At the OFR2 level, MnAg2 in No. 129 (on the lattice of TiAg2) shows a total magnetic moment per atom of 1.24 μB/atom.

According to r²SCAN, Sc3TaO7 in C2221 (remark: without LO-TO splitting) has a highest-frequency Γ mode without LO–TO splitting of 948 cm⁻¹.

At the HSE level, AuBiW2O8 in P-1 shows a transverse wave speed cT in a polycrystalline solid of 2.201 km s⁻¹ and a ΘD (elastic) of 303.8 K.

According to GGA-PBEsol, CuTaGe in I4/mmm has an E_f of -0.24 eV/atom.

According to r²SCAN, WCu4Al in No. 65 has an atomic volume of 12.7 A^3/atom.

At the PET-OMAD-S (machine-learned potential) level, D022 titanium trialuminide shows a polycrystalline shear modulus in the Voigt-Reuss-Hill approximation of 82.61 GPa, a Hill-averaged Young's modulus of 194.5 GPa, a stiffness matrix element C11 of 186.5 GPa, a stiffness matrix element C12 of 79.38 GPa, a stiffness matrix element C13 of 42.48 GPa and a stiffness matrix element C33 of 202.2 GPa. As measured, it has a shear modulus of 93 GPa (tI8, polycrystal, average of single-crystal constants), a Young's modulus of 220 GPa (nanoindentation), a C11 of 217.7 GPa (tetragonal, single crystal), a C12 of 57.7 GPa (tetragonal, single crystal), a C13 of 45.5 GPa (tetragonal, single crystal) and a C33 of 217.5 GPa (tetragonal, single crystal).

According to GFN1-xTB (tight binding), WMo3SSe7 in No. 156 (at 4.5 GPa) (remark: without LO-TO splitting) has a highest-frequency Γ mode without LO–TO splitting of 374 cm⁻¹.

At the r²SCAN level, cubic perovskite SrFeO3 in Pm-3m (+4.5% uniaxial strain along [001], other dimensions held) (remark: without LO-TO splitting) shows a highest-frequency Γ mode without LO–TO splitting of 510 cm⁻¹. When unstrained SrFeO3 (cubic perovskite, Pm-3m) is measured, the highest zone-centre phonon is 559 cm⁻¹ (300 K, far-infrared ellipsometry).

At the optPBE-vdW level, In4P3Sb in No. 38 shows a lowest ω_opt(Γ) (< 0 if imaginary) of 30.30 cm⁻¹.

According to MACE-MPA-0 (machine-learned potential), Pb2Cd2SSe3 in No. 6 has an atomic volume of 26.0 A^3/atom.

At the r²SCAN level, RbLiTe in No. 129 shows a calculated min. direct gap of 2.913 eV.

According to GGA-PBEsol, InAl2P2As in No. 119 has a calculated min. direct gap of 1.673 eV.

At the r²SCAN+D3(BJ)-ATM level, NaLaSeS in No. 12 shows a mean clamped-ion dielectric constant of 5.049 and a zero-frequency electronic refractive index (directional average) of 2.247.

At the PET-MAD-S 1.6 (machine-learned potential) level, Cd7S5Te2 in No. 160 shows a polycrystalline shear modulus in the Voigt-Reuss-Hill approximation of 15.77 GPa, a Hill-averaged Young's modulus of 42.96 GPa, a stiffness matrix element C11 of 78.20 GPa, a stiffness matrix element C12 of 41.41 GPa, a stiffness matrix element C13 of 36.22 GPa and a stiffness matrix element C33 of 84.44 GPa.

According to HSE06+D3(BJ), NbSn3Se8 in No. 10 has an E_f of -0.51 eV/atom.

According to GGA-PBEsol, TiPtCu in P-6m2 has a lowest ω_opt(Γ) (< 0 if imaginary) of 20.59 cm⁻¹.